Simulation summary

We ran HSE06 on TiO2(B) in C2/m and found that its cell volume per atom is 11.8 Å^3/atom. In experiments on TiO2 (P42/mnm), the volume is 10.41 Å³/atom (diffraction).

When a (001)-oriented orthorhombic perovskite calcium ruthenium trioxide surface (7.9 Å slab) is calculated with HSE06 (remark: doubtful), the vacuum work function is 4.38 eV.

When a substitutional Bi impurity at the Cd site (Bi_Cd) in cadmium diarsenide in I4₁22, no. 98 (1 in every 8 substituted) is calculated with r2SCAN+rVV10 (remark: doubtful: the moment doesn't fit the electron count, so bands are partly filled on this k-mesh), the computed HOMO-LUMO gap is 0.000 eV.

When K2 Pb1 Se1 Te1 in P2₁/m, no. 11 is calculated with HSE06, the cell parameter a is 9.462 angstrom, the b lattice parameter is 4.577 angstrom, the c-axis length is 9.920 angstrom, the density ρ is 3.904 g/cc, the mean nearest-neighbour distance is 2.992 angstrom and the lattice parameter β (conventional cell) is 103.1 degrees.